## Ca₂MgNi₇B₂ (No. 160)
DFT (r2SCAN) results
mean atomic volume: 12.7 A^3/atom

## RbLi₄Ca₂Sb₃ (No. 166)
DFT (r2SCAN) results
mean atomic volume: 26.5 A^3/atom

## potassium tetrachloridoferrate(III) (No. 6)
r2SCAN+U+rVV10 results
mean atomic volume: 29.0 A^3/atom
measured: KFeCl4 (P21): volume 29.37 Å³/atom (293 K, diffraction)

## ReAlSi (No. 123)
DFT (r2SCAN) results
mean atomic volume: 13.5 A^3/atom

## trinickel tellurate (No. 9)
r2SCAN+U results
mean atomic volume: 11.1 A^3/atom
measured: Ni3TeO6 (R3): volume 10.34 Å³/atom (diffraction)

## Na₂Sr₂AsCl₃ (No. 166)
r2SCAN+rVV10 results
mean atomic volume: 26.6 A^3/atom

## MgCu₂Be₃ (No. 160)
DFT (r2SCAN) results
mean atomic volume: 10.7 A^3/atom

## CaReN3 (C2/c)
DFT (r2SCAN) results
mean atomic volume: 15.5 A^3/atom